First-principles data

tetragonal InPbSe2 (P4/mmm) was studied in AM05, where its mean atomic volume equals 26.9 Å³/atom.
orthorhombic LuInSn (Imma) was studied in PBE, where its theoretical band gap equals 0.00 eV.
Within GW (G₀W₀@PBE), trigonal ordered Si0.5Ge0.5 (P3m1) is found to have a theoretical band gap of 0.81 eV. In the lab, Si0.5Ge0.5 (alloy, amorphous) shows an optical gap of 1.43 eV (film, hydrogenated a-Si,Ge:H, about 50 at.% Ge, magnetron sputtered, Tauc plot).
Within PBEsol, a sheet of NbWSe3S (+1.6% biaxial strain in its plane) is found to have a work function φ of 5.57 eV.
Within SevenNet-l3i5 (machine-learned potential), tetragonal Sr2FeTaO6 (P4/mmm) (remark: without LO-TO splitting) is found to have a highest Γ-point phonon frequency of 726 cm-1.
Within PBEsol, Ag2ZnC4N4S4 (C2/c) (-0.75% uniaxial strain along [100]) is found to have a longest center-to-vertex distance in the C coordination polyhedron of 1.178 Å and an average transverse strain of 0.352 %.
cubic In2Ge2O7 (Fd-3m) (biaxial ε∥ = +0.5%, (110) plane) was studied in PBEsol0, where its theoretical band gap equals 3.67 eV. When unstrained In2Ge2O7 (C2/m) is measured, the band gap is 4.43 eV.
Within PBEsol, cubic BaFeO3 is found to have a unit cell dimension a of 3.888 Å, a ρ_calc of 6.813 g cm⁻³ and a mean distance to the closest neighbouring atom of 2.105 Å. Experimentally, it has a = 3.97 Å (cubic perovskite, powder). Experimentally, BaFeO3 (perovskite type) has a density of 6.303 g/cm³ (X-ray cell volume).
Within LDA, monoclinic Mg3GeO4 (Cm) (remark: doubtful) is found to have a directionally averaged hole effective mass (harmonic mean) of 2.268 m₀.
Within MACE-MPA-0 (machine-learned potential), orthorhombic ordered In0.5Ga0.5Se0.5Te0.5 (Ima2) is found to have a wavenumber of the lowest-lying optical phonon at the Brillouin zone centre (negative if imaginary) of -38.90 cm-1.
Within PBE+D3(BJ), trigonal HfVPtSe6 (P3m1) (biaxial ε∥ = +2%, (11-20) plane) is found to have a unit cell dimension a of 3.690 Å, a c lattice constant of 17.06 Å, a ρ_calc of 7.525 g cm⁻³, a mean distance to the closest neighbouring atom of 2.566 Å, a shortest center-to-vertex distance in the V coordination polyhedron of 2.532 Å and a longest center-to-vertex distance in the V coordination polyhedron of 2.575 Å.
Within TPSS, marcasite RuP2 (+1% uniaxial deformation along [100]) is found to have a directionally averaged hole effective mass (harmonic mean) of 0.259 m₀.
Within rev-vdW-DF2, monoclinic TiPt3Se8 (C2/m) is found to have an E_f of -0.52 eV per atom.
rhombohedral ordered In0.5Al0.5P0.5As0.5 (R3m) (biaxial ε∥ = +2%, (0001) plane) was studied in GFN1-xTB (tight binding), where its wavenumber of the lowest-lying optical phonon at the Brillouin zone centre (negative if imaginary) equals 21.85 cm-1.
Within r²SCAN+D3(BJ)-ATM, rhombohedral CHf3O8 (R3m) is found to have a theoretical band gap of 4.01 eV.
Within TPSS, rhombohedral AlCu (R-3m) (+0.5% uniaxial deformation along [0001]) is found to have an electronic DOS in a window of about ±0.2 eV centered on the Fermi energy of 0.328 states/eV per atom and a Fermi-surface average of vF of 9.406 10⁵ m/s.
monoclinic ordered Y3Sc0.5Ga0.5N4 (P2/m) (biaxial ε∥ = +2.4%, (001) plane) was studied in PET-OMAD-S (machine-learned potential), where its mean atomic volume equals 13.8 Å³/atom.
Within MACE-MPA-0 (machine-learned potential), trigonal NbZr2Al3N6 (P3m1) is found to have a GH of 107.2 GPa, a modulus of elasticity (Hill average) of 277.7 GPa, a C11 of 349.5 GPa, a C12 of 172.9 GPa, a C13 of 141.0 GPa and a C33 of 434.3 GPa.
trigonal ordered Cd0.5Zn0.5S0.5Se0.5 (P3m1) (lattice parameters set to HgZnSSe values) was studied in LDA, where its directionally averaged hole effective mass (harmonic mean) equals 0.252 m₀.
IrCu2Al (R3m) was studied in r²SCAN, where its E_f equals -0.27 eV per atom.
trigonal Sn3S2Se4 (P3m1) (+1.5% uniaxial deformation along [1-100]) was studied in r²SCAN+D3(BJ), where its average transverse strain equals -0.412 %.
Within HSE06, macedonite (PbTiO3) is found to have a theoretical band gap of 2.87 eV.
Within PBEsol, orthorhombic Ta2C3 (Pnma) (lattice parameters set to Ta2N3 values) is found to have a mean distance to the closest neighbouring atom of 2.129 Å and an average distance from the C site to the atoms in its nearest-neighbour shell of 2.183 Å.
rhombohedral CoNiSi2Bi2 (R3m) was studied in MACE-MPA-0 (machine-learned potential), where its C11 equals 88.57 GPa, its C12 equals 86.26 GPa, its C13 equals 86.19 GPa, its C33 equals 108.0 GPa and its C44 equals 29.82 GPa.
hexagonal ordered Ge0.5Si0.5O2 (P63) (-1.5% uniaxial deformation along [0001]) was studied in PBEsol, where its average transverse strain equals 0.590 %.
Within GLLB-SC, a sheet of InGaSe2 is found to have a theoretical minimum direct energy gap of 2.491 eV.
Within RPBE, rhombohedral Ba3Mn2O8 (R-3m) (+1.5% uniaxial deformation along [0001]) is found to have a magnetic moment of 0.31 μ_B/atom.
Within PBEsol, SrPbRu2O6 (I-42m) (-1% biaxial strain in the (110) plane) is found to have an electronic DOS in a window of about ±0.2 eV centered on the Fermi energy of 0.582 states/eV per atom, a spin polarization ratio near the Fermi energy of -21.55 %, a maximum atom-resolved spin moment of 0.749 μ_B, an E_strain of 2.727 meV per atom and an average in-plane stress (tensile positive) of -3.306 GPa.
trigonal ordered In0.5Al0.5As (P3m1) (+2.4% uniaxial deformation along [0001]) was studied in PET-OMAD-S (machine-learned potential), where its mean atomic volume equals 25.8 Å³/atom.
Within r²SCAN, trigonal TiSi2C2Sn (P3m1) (remark: doubtful: it includes the strain energy of another functional's geometry) is found to have an E_f of 0.44 eV per atom.
Within LDA, trigonal TiO2 (P3221) (lattice parameters set to GeO2 values) is found to have a theoretical minimum direct energy gap of 3.456 eV. Experiment gives unstrained TiO2 (anatase, I41/amd) a smallest direct gap of 3.98 eV (experiment quoted from earlier work).
orthorhombic PbCl2 (biaxial ε∥ = +2.25%, (010) plane) was studied in PET-MAD-S 1.6 (machine-learned potential), where its mean atomic volume equals 27.5 Å³/atom. Measurements on unstrained PbCl2 (Pnma) find a volume of 25.91 Å³/atom (diffraction).